When ordered Ge₀.₄Si₀.₆ (space group P6₃/mmc) is calculated with rMS-RPBEl, the calculated electronic band gap is 0.0 eV. We ran QSGW on LaPtBiO₆ (space group P312) and found that its calculated electronic band gap is 3.4 eV. We ran LDA on Ta₄AlW₅ (space group P4/mmm) (+1% biaxial strain in the (001) plane) and found that its calculated electronic band gap is 0.0 eV. We ran HSE on Pt4Cd (space group R-3m) and found that its calculated electronic band gap is 0.0 eV. When GaBNP (space group P3m1) (at 2 GPa) is calculated with HSE, the calculated electronic band gap is 1.5 eV. When MgY2HfO6 (space group R-3) is calculated with LDA, the calculated electronic band gap is 4.5 eV. We ran r²SCAN on zinc blende BeS (+2% uniaxial strain along [110], other dimensions held) and found that its calculated electronic band gap is 3.5 eV. Experimentally, unstrained BeS (F-43m) has a band gap of 5.5 eV. When Hf₂Ti₂In (space group Immm) is calculated with HSE12, the calculated electronic band gap is 0.0 eV. We ran HSE on Ba2TaNbO7 (space group Cm) and found that its calculated electronic band gap is 5.8 eV. We ran DD-PBE0 on ordered Ge₀.₅SiSn₀.₅PbC₂ (space group P1) (-0.5% uniaxial strain along [001]) and found that its calculated electronic band gap is 1.0 eV. When rhombohedral LaAlO3 (space group R-3c) (-4.5% biaxial strain in the (0001) plane) is calculated with HISS, the calculated electronic band gap is 5.6 eV. Experiment gives unstrained LaAlO3 (R-3c) a band gap of 5.6 eV (single crystal, optical measurement). We ran HSE06+D3(BJ) on MgAu₂F₈ (space group C2/m) (-4.5% biaxial strain in the (001) plane) and found that its calculated electronic band gap is 4.1 eV. When ordered Ba₀.₁₂₅Sr₀.₈₇₅Sn₂ (space group Pm) is calculated with r²SCAN (remark: doubtful: the gap is so narrow that the bands may be crossed or inverted), the calculated electronic band gap is 0.1 eV. When InAl₄P₃Bi₂ (space group R3m) is calculated with HSE, the calculated electronic band gap is 0.4 eV. We ran rMGGAC on GaAl₂N₃ (space group Immm) (-1.6% uniaxial strain along [010]) and found that its calculated electronic band gap is 4.4 eV. Experimentally, GaAl2N3 (alloy, P63mc) has a band gap of 4.87 eV (film, optical transmittance and reflectance). When LiAgSc2Te4 (space group I-4) is calculated with M11-L, the calculated electronic band gap is 1.9 eV.